Simulation summary

| crystal | symmetry | case | method | remark | calculated energy band gap [eV] | measured |
|---|---|---|---|---|---|---|
| tetragonal TiRu<sub>2</sub>Al | No. 123 | - | optB86b-vdW | - | 0.00 | - |
| WZ indium(III) arsenide | - | - | PBEsol0 | - | 1.17 | InAs (wurtzite, P63mc): band gap = 0.48 eV (nanostructure, 10 K, polarized photocurrent spectroscopy) |
| orthorhombic AlB<sub>7</sub>As<sub>8</sub> | No. 25 | - | HSE03 | - | 0.83 | - |
| orthorhombic LaTiCoAu | No. 38 | - | LAK | - | 0.00 | - |
| orthorhombic InAl<sub>2</sub>P<sub>2</sub>As | No. 44 | - | HSE06@PBE | - | 2.04 | - |
| ordered SnS<sub>1.5</sub>Se<sub>0.5</sub> | - | nanosheet, uniaxially strained by +3% along a shortest lattice vector | HSE06 | - | 1.79 | - |
| GaAlAsSb | R3m | +4.5% shear strain between [1-100] and [11-20] | r²SCAN | - | 0.54 | - |
| rhombohedral Hf<sub>2</sub>Zr<sub>2</sub>TiN<sub>5</sub> | No. 166 | - | PBE | - | 0.00 | - |
| rhombohedral ordered Ge<sub>0.9</sub>Sn<sub>0.1</sub> | No. 160 | - | revTPSS | - | 0.00 | Ge0.9Sn0.1 (alloy, Fd-3m): smallest direct gap = 0.53 eV (film, 59 nm, 82 K, photovoltage spectroscopy) |
| hexagonal ordered Ge<sub>1.5</sub>Si<sub>1.5</sub>N<sub>4</sub> | No. 174 | +3% (0001) biaxial strain, out-of-plane dimension fixed | PBEsol | - | 2.40 | - |
| tetragonal ordered AlP<sub>0.5</sub>Sb<sub>0.5</sub> | No. 115 | - | HSEsol | - | 1.20 | - |
| tetragonal potassium tetrafluoronickelate | No. 139 | - | LDA | not the ground state; doubtful: the gap is so narrow that the bands may be crossed or inverted | 0.10 | - |